Compound & Symmetry & System & Method & Remark & Result & measured \\
\hline
Sr$_3$TiRuO$_7$ & I4mm & under biaxial strain of -3% in the (110) plane & PBEsol & - & lattice constant a 3.858 Å; c lattice constant 19.77 Å; volumetric mass density 5.920 g/cm3; avg. NN distance r$_{NN}$ 2.059 Å; smallest first-neighbour distance of oxygen 1.914 Å; first-shell O bond distance (max.) 1.990 Å & - \\
Si$_7$C$_4$Ge$_3$ & Imm2 & under biaxial strain of -2.4% in the (001) plane & PBEsol & - & lattice constant a 3.110 Å; b-axis lattice constant 24.50 Å; c lattice constant 4.933 Å; volumetric mass density 4.087 g/cm3; avg. NN distance r$_{NN}$ 1.992 Å; smallest first-neighbour distance of carbon 1.888 Å & - \\
CuPt-ordered InGaAs$_2$ & - & under biaxial strain of -1.5% in the (0001) plane & PBE & - & lattice constant a 4.160 Å; c lattice constant 20.90 Å; volumetric mass density 5.318 g/cm3; avg. NN distance r$_{NN}$ 2.525 Å; smallest first-neighbour distance of indium 2.608 Å; first-shell In bond distance (max.) 2.673 Å & - \\
BiVC$_2$ & P6$_3$mc & under biaxial strain of +2.4% in the (0001) plane & PBE+D3(BJ) & - & lattice constant a 3.429 Å; c lattice constant 13.23 Å; volumetric mass density 6.998 g/cm3; avg. NN distance r$_{NN}$ 2.029 Å; smallest first-neighbour distance of carbon 1.904 Å; first-shell C bond distance (max.) 2.005 Å & - \\
CoCu & Cmmm & at p = 10 GPa & PBEsol & - & lattice constant a 2.577 Å; b-axis lattice constant 3.966 Å; c lattice constant 4.092 Å; volumetric mass density 9.725 g/cm3; avg. NN distance r$_{NN}$ 2.365 Å; smallest first-neighbour distance of copper 2.365 Å & - \\
Co$_2$GeSi & P2$_1$ & uniaxial strain ε = -1.5% along [100] & r2SCAN & - & lattice constant a 4.410 Å; b-axis lattice constant 4.498 Å; c lattice constant 4.512 Å; volumetric mass density 8.112 g/cm3; avg. NN distance r$_{NN}$ 2.311 Å; smallest first-neighbour distance of germanium 2.323 Å & - \\
HfRu2IrO8 & P2/m & - & PBEsol & - & lattice constant a 4.565 Å; b-axis lattice constant 3.149 Å; c lattice constant 9.108 Å; volumetric mass density 8.889 g/cm3; avg. NN distance r$_{NN}$ 1.968 Å; conventional-cell β 90.00 deg & - \\
WMoO$_6$ & Amm2 & at p = 1.5 GPa & PBE & - & lattice constant a 7.439 Å; b-axis lattice constant 5.529 Å; c lattice constant 5.564 Å; volumetric mass density 5.454 g/cm3; avg. NN distance r$_{NN}$ 1.799 Å; smallest first-neighbour distance of oxygen 1.740 Å & - \\
AlB5N6 & Amm2 & - & rev-vdW-DF2 & - & lattice constant a 6.642 Å; b-axis lattice constant 2.595 Å; c lattice constant 13.78 Å; volumetric mass density 2.309 g/cm3; avg. NN distance r$_{NN}$ 1.477 Å & - \\
RuFe$_2$Pd & P4/mmm & - & PBEsol & doubtful & lattice constant a 3.010 Å; c lattice constant 5.715 Å; volumetric mass density 10.24 g/cm3; avg. NN distance r$_{NN}$ 2.550 Å & - \\
CoRuSi$_4$ & P4/mmm & - & PBEsol & - & lattice constant a 3.729 Å; c lattice constant 5.849 Å; volumetric mass density 5.559 g/cm3; avg. NN distance r$_{NN}$ 2.316 Å & - \\
Eu$_2$Zn$_2$As$_3$ & C2/m & - & PBE+U & - & lattice constant a 16.17 Å; b-axis lattice constant 4.300 Å; c lattice constant 11.98 Å; conventional-cell β 126.5 deg & a = 16.032, b = 4.255, c = 11.871 Å (on the paper's own axes) \\